First-principles data

With LDA, we obtain for Os4B5 [#194] (compare: mixture) a LDA equilibrium volume of 9.63 Å³/atom and a LDA formation energy of -0.264 eV atom⁻¹.

Calculations on YZr3N5 [#8] (compare: mixture) with LDA yield a LDA equilibrium volume of 13.37 Å³/atom and a LDA formation energy of -1.913 eV atom⁻¹.

Calculations on Pt2In3 [#164] (compare: mixture) with LDA yield a LDA equilibrium volume of 19.30 Å³/atom and a LDA formation energy of -0.505 eV atom⁻¹.

With LDA, we obtain for Ba3Nb8O13 [I4/mmm] (compare: mixture) a LDA equilibrium volume of 13.28 Å³/atom and a LDA formation energy of -2.803 eV atom⁻¹.

Calculations on Ba2Pd2In [#15] (compare: mixture) with LDA yield a LDA equilibrium volume of 25.86 Å³/atom and a LDA formation energy of -0.622 eV atom⁻¹.

With LDA, we obtain for LaRh3B2 [#191] (compare: mixture) a LDA equilibrium volume of 13.08 Å³/atom and a LDA formation energy of -0.694 eV atom⁻¹. In the lab, it shows a volume of 13.63 Å³/atom (diffraction).

Calculations on Ba4Al2Hf2O11 [#194] (compare: mixture) with LDA yield a LDA equilibrium volume of 13.87 Å³/atom and a LDA formation energy of -3.491 eV atom⁻¹.

Calculations on Ba5Ta2O10 [#5] (compare: mixture) with LDA yield a LDA equilibrium volume of 15.50 Å³/atom and a LDA formation energy of -3.245 eV atom⁻¹.